When the CaAl2Se4(011) surface [No. 66] is calculated with r2SCAN+rVV10, the ionization energy is 6.6 eV. We ran r2SCAN+rVV10 on the (100) surface of MgCdSn2P4 [I-4] and found that its ionization energy is 5.2 eV. When the α-CuInSe2(110) surface is calculated with DFT-r2SCAN, the ionization energy is 5.1 eV. Experiment gives CuInSe2 (I-42d) an ionisation energy of 5.65 eV (single crystal, (011) face, photoelectron spectroscopy). When the β-NbON(11-1) surface is calculated with r2SCAN+rVV10, the ionization energy is 6.6 eV. We ran DFT-r2SCAN on the Ho(SH)S(001) surface [No. 11] (remark: 4f levels left out) and found that its ionization energy is 6.5 eV. When the Ba3Sr3Sb2N2(10-10) surface [No. 194] is calculated with r2SCAN+rVV10, the ionization energy is 3.0 eV. When the CuAu-ordered CuInS2(001) surface is calculated with DFT-r2SCAN, the ionization energy is 5.1 eV. Experiment gives CuInS2 (I-42d) an ionisation energy of 5.05 eV. When the (011) surface of Gd4Ga2O9 [P21/c] is calculated with DFT-r2SCAN, the ionization energy is 5.4 eV. When the beta-Al2TiO5(011) surface is calculated with r2SCAN+U, the ionization energy is 7.2 eV. We ran DFT-r2SCAN on the (01-11) surface of Gd2O2Se [P-3m1] and found that its ionization energy is 4.9 eV. We ran DFT-r2SCAN on the foordite SnNb2O6(100) surface and found that its ionization energy is 5.5 eV. We ran DFT-r2SCAN on the Sr3SiO5(100) surface [No. 130] and found that its ionization energy is 3.6 eV. When the LiHgVO4(100) surface [No. 63] is calculated with r2SCAN+rVV10, the ionization energy is 7.3 eV. When the AlCl3(001) surface [No. 12] is calculated with r2SCAN+rVV10, the ionization energy is 8.5 eV. When the ZnSn(BO3)2(0001) surface [No. 148] is calculated with DFT-r2SCAN, the ionization energy is 6.5 eV. We ran DFT-r2SCAN on the stannite-type Ag2ZnSnS4(001) surface and found that its ionization energy is 5.3 eV. When the (11-20) surface of MgHgSeS [P3m1] is calculated with r2SCAN+rVV10, the ionization energy is 6.1 eV. We ran DFT-r2SCAN on the In2AlP3(116) surface [No. 119] and found that its ionization energy is 5.6 eV. When the orthorhombic LaScO3(100) surface is calculated with DFT-r2SCAN, the ionization energy is 5.8 eV. When the (100) surface of RbPaO3 [Pm-3m] is calculated with DFT-r2SCAN, the ionization energy is 4.3 eV. When the Ba3MoO6(11-3) surface [No. 14] is calculated with DFT-r2SCAN, the ionization energy is 5.2 eV. When the 2H-AgGaO2(10-10) surface [No. 194] is calculated with DFT-r2SCAN, the ionization energy is 5.6 eV. We ran DFT-r2SCAN on the (110) surface of Pb2SnO4 [P42/mbc] and found that its ionization energy is 5.0 eV. When the (100) surface of CaAlSiO4F [C2/c] is calculated with DFT-r2SCAN, the ionization energy is 6.8 eV.